With DFT-LDA, we obtain for Ge2As2Te5 (space group P-3m1) (-2.4% biaxial strain in the (10-10) plane) a calculated band gap of 0.00 eV.
Calculations on ordered MgZn2Sb0.5As1.5 (space group Cm) with mTASK yield a calculated band gap of 0.72 eV.
Calculations on ordered In0.2Ga0.8P0.6As0.4 (space group R3m) (at 1.5 GPa) with optB86b-vdW yield a calculated band gap of 0.70 eV.
Measurements on TiS2 (P-3m1) find a band gap of 0.3 eV (give or take 0.1, an indirect gap, at an unstated temperature, by angle-resolved photoemission, on a nearly stoichiometric sample). Calculations on 1T-titanium disulphide (space group P-3m1) with HSEsol yield a calculated band gap of 0.52 eV.
With CAM-B3LYP, we obtain for In1 Rb1 S2 (space group I4/mcm) a calculated band gap of 5.96 eV.
With DFT-LDA, we obtain for Cu1 Nb1 Pt2 (space group Pmmm) (lattice fixed to that of WPt2Cu) a calculated band gap of 0.00 eV.
With N12, we obtain for Cu2 Ge1 Sr1 (space group R-3m) (lattice fixed to that of SrCu2Sn) a calculated band gap of 0.00 eV.
Calculations on C1 Ge3 Si2 Sn2 (space group Pmm2) with HSE yield a calculated band gap of 0.00 eV.
With B3LYP, we obtain for O8 Sc4 Sn1 (space group C2/m) a calculated band gap of 5.47 eV.
Calculations on PbAt2 (space group P63mc) (-1.2% uniaxial strain along [11-20]) with DFT-LDA yield a calculated band gap of 1.27 eV.
Calculations on Hf1 Mg1 Sc2 (space group P4/mmm) with SCAN yield a calculated band gap of 0.00 eV.
With N12-SX, we obtain for hafnium monosilicide (space group Cmcm) a calculated band gap of 0.00 eV.
Calculations on Nb1 Se4 Zr1 (space group I-4m2) (-1.5% [001] uniaxial strain) with GGA-PBEsol yield a calculated band gap of 0.00 eV.
With SCAN, we obtain for Hf1 Mo1 Ta1 W1 (space group F-43m) a calculated band gap of 0.00 eV.
Calculations on Ca1 Ge1 Ir2 Si1 (space group I4mm) ((100) in-plane biaxial strain of +1%) with HSE yield a calculated band gap of 0.00 eV.
With revTPSS, we obtain for PtPdTe3S (space group Cm) a calculated band gap of 0.00 eV.
Experimentally, SrHfO3 (cubic perovskite, Pm-3m) has a band gap of 6.1 eV. Calculations on SrHfO3 (space group R-3) with TPSSh yield a calculated band gap of 5.70 eV.
With HSEsol, we obtain for ordered SnPtS3.5Te0.5 (space group Cm) a calculated band gap of 1.09 eV.
With HSEsol, we obtain for Na1 Se1 Te1 Y1 (space group I2_12_12_1) (+1.6% biaxial strain parallel to (001), zero out-of-plane strain) a calculated band gap of 2.94 eV.
With HSE, we obtain for ordered In0.25Ga0.5Al0.25Sb0.75As0.25 (space group Amm2) a calculated band gap of 0.60 eV.
Calculations on Ag2 Ir1 Y3 (space group P-3m1) with DFT-LDA yield a calculated band gap of 0.00 eV.
With HSE, we obtain for Pd2 Ti3 W1 (space group Cmmm) (at 1.5 GPa) a calculated band gap of 0.00 eV.
With DFT-LDA, we obtain for Mg1 O6 Sr5 (space group C2/m) ((100) in-plane biaxial strain of +3%) a calculated band gap of 3.21 eV.
Calculations on CuPS (space group Pmn21) with GGA-PBEsol yield a calculated band gap of 0.00 eV.